Calculated properties

compound & space group & system & theory & result & experimental value \\
\hline
BaZrFe₄P₄ & C2/m, No. 12 & - & DFT-PBE & a-axis lattice constant 10.66 Å; length of lattice vector b 3.847 Å; lattice parameter c 7.785 Å; density ρ 6.411 g/cm3; mean nearest-neighbor separation 2.348 Å; interaxial angle β in the conventional cell 110.9 deg & - \\
GdPd & Cmcm, No. 63 & under uniaxial strain of -1% in the [010] direction & DFT-PBEsol & a-axis lattice constant 3.740 Å; length of lattice vector b 10.41 Å; lattice parameter c 4.521 Å; density ρ 9.949 g/cm3; mean nearest-neighbor separation 2.879 Å; smallest first-neighbour distance of gadolinium 2.884 Å & GdPd (Cmcm): a = 3.736, b = 10.55, c = 4.548 Å (diffraction, on the paper's own axes) \\
HfWO₅ & Pmn2₁, No. 31 & under uniaxial strain of -1.5% in the [001] direction & DFT (r2SCAN) & a-axis lattice constant 3.859 Å; length of lattice vector b 3.939 Å; lattice parameter c 13.01 Å; density ρ 7.429 g/cm3; mean nearest-neighbor separation 1.885 Å; smallest first-neighbour distance of tungsten 1.760 Å & - \\
BaTi2ZrO6 & R32 & at 6 GPa & DFT-PBEsol & a-axis lattice constant 5.514 Å; lattice parameter c 13.17 Å; density ρ 6.039 g/cm3; mean nearest-neighbor separation 2.032 Å; mean bond length between the Zr site and its 3 nearest neighbours 2.057 Å & - \\
HfZrO₄ & Pmmn, No. 59 & - & DFT-PBE & a-axis lattice constant 3.605 Å; length of lattice vector b 3.606 Å; lattice parameter c 10.51 Å; density ρ 8.113 g/cm3; mean nearest-neighbor separation 2.072 Å; smallest first-neighbour distance of hafnium 2.067 Å & - \\
Ru₃PtNi₃Ge₄ & P3m1, No. 156 & (0001) biaxial strain, ε = -0.75% & DFT-PBEsol & a-axis lattice constant 3.979 Å; lattice parameter c 10.93 Å; density ρ 10.69 g/cm3; mean nearest-neighbor separation 2.408 Å; smallest first-neighbour distance of germanium 2.299 Å; maximum distance from Ge to its first-shell neighbors 2.816 Å & - \\
SnGe₃Te₄ & Cm, No. 8 & (001) biaxial strain, ε = -1% & DFT (r2SCAN) & a-axis lattice constant 7.758 Å; length of lattice vector b 4.216 Å; lattice parameter c 14.49 Å; density ρ 6.083 g/cm3; mean nearest-neighbor separation 2.843 Å; smallest first-neighbour distance of germanium 2.815 Å & - \\
Ti₂NbAl₅ & Pmm2, No. 25 & (100) biaxial strain, ε = -1% & DFT-PBE & a-axis lattice constant 3.946 Å; length of lattice vector b 3.998 Å; lattice parameter c 8.105 Å; density ρ 4.202 g/cm3; mean nearest-neighbor separation 2.756 Å; smallest first-neighbour distance of aluminum 2.722 Å & - \\